DFT results

| crystal | symmetry | system | method | remark | result | lab value |
|---|---|---|---|---|---|---|
| InPb2O3F | P4/nmm, no. 129 | - | r2SCAN+rVV10 | doubtful: it includes the strain energy of another functional's geometry | ΔHf -1.72 eV per atom | - |
| Co5Mo | P-62m, no. 189 | - | optB88-vdW | - | electronic density of states near the Fermi level (within about 0.2 eV) 1.109 states/eV per atom; electron spin polarization in an energy window around EF -19.12 %; maximum atom-resolved spin moment 0.885 μB | - |
| NbPt2 | Fd-3m | on the lattice of NbCo2 | DFT-r2SCAN | - | electronic density of states near the Fermi level (within about 0.2 eV) 0.765 states/eV per atom | - |
| VTaGe | Fmmm, no. 69 | fixed TaNbGe cell | vdW-DF-C09 | - | electronic density of states near the Fermi level (within about 0.2 eV) 0.922 states/eV per atom | - |
| H | Pa-3, no. 205 | P = 3 GPa | vdW-DF | - | calculated energy band gap 9.15 eV | H2 (P63/mmc) at ambient pressure: band gap = 14.5 eV (vacuum-ultraviolet absorption) |
| W3Nb2Ta | Amm2, no. 38 | - | r2SCAN+SOC | - | electronic density of states near the Fermi level (within about 0.2 eV) 0.657 states/eV per atom | - |
| La2Ba2O2S3 | C2/m, no. 12 | - | DFT-HSE06 | - | calculated minimum direct band gap 3.251 eV | - |
| scheelite-type MoCaO4 | I4_1/a, no. 88 | under biaxial strain of +1% in the (110) plane, other dimensions fixed | DFT-HSE06 | - | calculated energy band gap 5.07 eV | unstrained MoCaO4 (tetragonal scheelite, I41/a): band gap = 3.79 eV (powder, UV-vis diffuse reflectance) |
| ZrO | Fm-3m | on the lattice of ZrC | LAK | - | electronic density of states near the Fermi level (within about 0.2 eV) 0.549 states/eV per atom; mean carrier speed at the Fermi energy 6.666 10⁵ m/s | - |
| AgRbTe | P-6m2, no. 187 | - | DFT-HSE06 | - | ΔHf -0.77 eV per atom | - |
| SnMg7 | Fm-3m, no. 225 | - | DFT (LDA) | doubtful: the k-mesh, or the interpolation on it, may be too coarse | electronic density of states near the Fermi level (within about 0.2 eV) 0.453 states/eV per atom | - |
| W2Cr3Fe | Amm2 | - | MS1 | - | ΔHf 0.19 eV per atom | - |